DFT results

hexagonal WSi2
functional: PET-OMAD-S (machine-learned potential)
C44: 126.7 GPa
Poisson's ratio (Hill): 0.239
longitudinal wave speed cL in a polycrystal: 6.306 km s⁻¹
polycrystalline shear wave velocity: 3.693 km s⁻¹
Debye temperature from elastic constants: 514.2 K
measured: WSi2 (I4/mmm): Poisson's ratio 0.14, Debye temperature 715 K

Zn2KRbP2 [P-3m1]
functional: PET-OMAD-S (machine-learned potential)
C44: 17.75 GPa
Poisson's ratio (Hill): 0.208
longitudinal wave speed cL in a polycrystal: 4.640 km s⁻¹
polycrystalline shear wave velocity: 2.818 km s⁻¹
Debye temperature from elastic constants: 318.8 K

SrZnOTe [P63mc]
functional: PET-OMAD-S (machine-learned potential)
C44: 21.58 GPa
Poisson's ratio (Hill): 0.294
longitudinal wave speed cL in a polycrystal: 3.905 km s⁻¹
polycrystalline shear wave velocity: 2.108 km s⁻¹
Debye temperature from elastic constants: 247.3 K

InTlCuAgS4 [I-4]
functional: PET-OMat-S (machine-learned potential)
C44: 26.63 GPa
Poisson's ratio (Hill): 0.347
longitudinal wave speed cL in a polycrystal: 3.834 km s⁻¹
polycrystalline shear wave velocity: 1.858 km s⁻¹
Debye temperature from elastic constants: 215.5 K

Ta2Nb3VN6 [P-6m2]
functional: PET-OMat-S (machine-learned potential)
C44: 143.7 GPa
Poisson's ratio (Hill): 0.285
longitudinal wave speed cL in a polycrystal: 7.294 km s⁻¹
polycrystalline shear wave velocity: 3.998 km s⁻¹
Debye temperature from elastic constants: 605.8 K

In2Ag [Fm-3m]
functional: r²SCAN
C44: 20.86 GPa
Poisson's ratio (Hill): 0.360
longitudinal wave speed cL in a polycrystal: 3.171 km s⁻¹
polycrystalline shear wave velocity: 1.484 km s⁻¹
Debye temperature from elastic constants: 172.0 K

ZnCsSb [P63/mmc]
functional: PET-MAD-S 1.6 (machine-learned potential)
C44: 13.13 GPa
Poisson's ratio (Hill): 0.200
longitudinal wave speed cL in a polycrystal: 3.226 km s⁻¹
polycrystalline shear wave velocity: 1.977 km s⁻¹
Debye temperature from elastic constants: 196.2 K

LaTi2PdRh [I4mm]
functional: MACE-MPA-0 (machine-learned potential)
C44: 17.88 GPa
Poisson's ratio (Hill): 0.405
longitudinal wave speed cL in a polycrystal: 4.312 km s⁻¹
polycrystalline shear wave velocity: 1.721 km s⁻¹
Debye temperature from elastic constants: 211.4 K

fcc Ir
functional: r²SCAN
C44: 275.9 GPa
Poisson's ratio (Hill): 0.241
longitudinal wave speed cL in a polycrystal: 5.582 km s⁻¹
polycrystalline shear wave velocity: 3.260 km s⁻¹
Debye temperature from elastic constants: 443.5 K
measured: C44 256 GPa (single crystal, 300 K), Poisson's ratio 0.26, longitudinal speed of sound 5.38 km/s (298 K), transverse speed of sound 3050 m/s (fcc), Debye temperature 420 K (calorimetric, fit of specific heat)

LaScOs [P4/nmm]
functional: PET-MAD-S 1.6 (machine-learned potential)
remark: doubtful: it relaxed to a cell whose proportions differ from the given one's by over 8%
C44: 21.90 GPa
Poisson's ratio (Hill): 0.373
longitudinal wave speed cL in a polycrystal: 3.529 km s⁻¹
polycrystalline shear wave velocity: 1.589 km s⁻¹
Debye temperature from elastic constants: 187.8 K

SnC6Si [P3m1]
functional: PET-OMat-S (machine-learned potential)
C44: 74.16 GPa
Poisson's ratio (Hill): 0.298
longitudinal wave speed cL in a polycrystal: 8.245 km s⁻¹
polycrystalline shear wave velocity: 4.422 km s⁻¹
Debye temperature from elastic constants: 696.2 K

Li2AgBiBr6 [R3]
functional: PET-MAD-S 1.6+D3(BJ) (machine-learned potential)
C44: 8.57 GPa
Poisson's ratio (Hill): 0.346
longitudinal wave speed cL in a polycrystal: 2.752 km s⁻¹
polycrystalline shear wave velocity: 1.335 km s⁻¹
Debye temperature from elastic constants: 149.7 K

Sr4BaS5 [I4/mmm]
functional: SevenNet-l3i5+D3(BJ) (machine-learned potential)
C44: 18.36 GPa
Poisson's ratio (Hill): 0.276
longitudinal wave speed cL in a polycrystal: 4.665 km s⁻¹
polycrystalline shear wave velocity: 2.595 km s⁻¹
Debye temperature from elastic constants: 283.0 K

Zn2PdHf [P4/mmm]
functional: HSE
C44: 62.91 GPa

Pd3Mo [I4/mmm]
functional: EAM (force field)
C44: 55.18 GPa
Poisson's ratio (Hill): 0.401
longitudinal wave speed cL in a polycrystal: 4.140 km s⁻¹
polycrystalline shear wave velocity: 1.685 km s⁻¹
Debye temperature from elastic constants: 227.5 K

MgAs2 [I4122]
functional: PET-OMat-S (machine-learned potential)
C44: 21.28 GPa
maximum zone-centre vibrational frequency of the computational cell: 270.1 1/cm
Poisson's ratio (Hill): 0.314

LiCsS [P4/nmm]
functional: PET-OMAD-S (machine-learned potential)
C44: 16.10 GPa
Poisson's ratio (Hill): 0.207
longitudinal wave speed cL in a polycrystal: 3.353 km s⁻¹
polycrystalline shear wave velocity: 2.039 km s⁻¹
Debye temperature from elastic constants: 229.5 K

Al3InSc2N6 [P3m1]
functional: PET-MAD-S 1.6 (machine-learned potential)
C44: 141.5 GPa
Poisson's ratio (Hill): 0.224
longitudinal wave speed cL in a polycrystal: 9.156 km s⁻¹
polycrystalline shear wave velocity: 5.462 km s⁻¹
Debye temperature from elastic constants: 836.1 K

Hg5SSe4 [I4/mmm]
functional: SevenNet-l3i5 (machine-learned potential)
C44: 17.71 GPa
Poisson's ratio (Hill): 0.377
longitudinal wave speed cL in a polycrystal: 2.829 km s⁻¹
polycrystalline shear wave velocity: 1.259 km s⁻¹
Debye temperature from elastic constants: 146.5 K

Al3Cu4Ag [P3m1]
functional: MACE-MPA-0 (machine-learned potential)
C44: 29.25 GPa
Poisson's ratio (Hill): 0.357
longitudinal wave speed cL in a polycrystal: 4.775 km s⁻¹
polycrystalline shear wave velocity: 2.250 km s⁻¹
Debye temperature from elastic constants: 311.6 K

Sn2Ni5Au [I4/mmm]
functional: SevenNet-l3i5 (machine-learned potential)
C44: 49.16 GPa
Poisson's ratio (Hill): 0.365
longitudinal wave speed cL in a polycrystal: 4.282 km s⁻¹
polycrystalline shear wave velocity: 1.973 km s⁻¹
Debye temperature from elastic constants: 273.9 K

BeAg2PbTe4 [I-42m]
functional: PET-OMAD-S (machine-learned potential)
C44: 16.25 GPa
Poisson's ratio (Hill): 0.391
longitudinal wave speed cL in a polycrystal: 2.989 km s⁻¹
polycrystalline shear wave velocity: 1.265 km s⁻¹
Debye temperature from elastic constants: 136.7 K

In7NP3As3 [R3m]
functional: GGA-PBEsol
C44: 25.05 GPa
Poisson's ratio (Hill): 0.315
empirically predicted hardness HV: 4.108 GPa
longitudinal wave speed cL in a polycrystal: 4.332 km s⁻¹
polycrystalline shear wave velocity: 2.250 km s⁻¹
Debye temperature from elastic constants: 256.2 K

MgYSn2 [P4/mmm]
functional: HSE
C44: 24.13 GPa
Poisson's ratio (Hill): 0.325
longitudinal wave speed cL in a polycrystal: 3.920 km s⁻¹
polycrystalline shear wave velocity: 1.995 km s⁻¹
Debye temperature from elastic constants: 228.9 K

SiSe2 [I-42d]
functional: r²SCAN
C44: 29.30 GPa
maximum zone-centre vibrational frequency of the computational cell: 448.5 1/cm
Poisson's ratio (Hill): 0.215
longitudinal wave speed cL in a polycrystal: 3.506 km s⁻¹
polycrystalline shear wave velocity: 2.111 km s⁻¹
Debye temperature from elastic constants: 233.4 K

Hf3Mg2 [R-3m]
functional: MACE-MPA-0 (machine-learned potential)
C44: 38.76 GPa
Poisson's ratio (Hill): 0.322
longitudinal wave speed cL in a polycrystal: 3.692 km s⁻¹
polycrystalline shear wave velocity: 1.890 km s⁻¹
Debye temperature from elastic constants: 226.3 K

ScLaCa2 [P4mm]
functional: HSE
C44: 19.55 GPa
Poisson's ratio (Hill): 0.239
longitudinal wave speed cL in a polycrystal: 3.884 km s⁻¹
polycrystalline shear wave velocity: 2.275 km s⁻¹
Debye temperature from elastic constants: 224.4 K

PdMg2Sr [R3m]
functional: SevenNet-l3i5 (machine-learned potential)
C44: 12.86 GPa
Poisson's ratio (Hill): 0.309
longitudinal wave speed cL in a polycrystal: 3.791 km s⁻¹
polycrystalline shear wave velocity: 1.993 km s⁻¹
Debye temperature from elastic constants: 220.2 K

FeNbV2 [Fm-3m]
functional: HSE
C44: 33.87 GPa
Poisson's ratio (Hill): 0.372
longitudinal wave speed cL in a polycrystal: 6.118 km s⁻¹
polycrystalline shear wave velocity: 2.762 km s⁻¹
Debye temperature from elastic constants: 392.9 K

BiAuOTe [P4/nmm]
functional: MACE-MPA-0 (machine-learned potential)
C44: 18.93 GPa
Poisson's ratio (Hill): 0.348
longitudinal wave speed cL in a polycrystal: 3.080 km s⁻¹
polycrystalline shear wave velocity: 1.487 km s⁻¹
Debye temperature from elastic constants: 178.6 K

K2Rb3CsAs2 [P3m1]
functional: PET-OMAD-S (machine-learned potential)
C44: 6.11 GPa
Poisson's ratio (Hill): 0.268
longitudinal wave speed cL in a polycrystal: 2.631 km s⁻¹
polycrystalline shear wave velocity: 1.482 km s⁻¹
Debye temperature from elastic constants: 143.2 K

Zn3CdS3Se [P3m1]
functional: PET-OMAD-S (machine-learned potential)
C44: 22.58 GPa
Poisson's ratio (Hill): 0.326
longitudinal wave speed cL in a polycrystal: 4.674 km s⁻¹
polycrystalline shear wave velocity: 2.376 km s⁻¹
Debye temperature from elastic constants: 285.9 K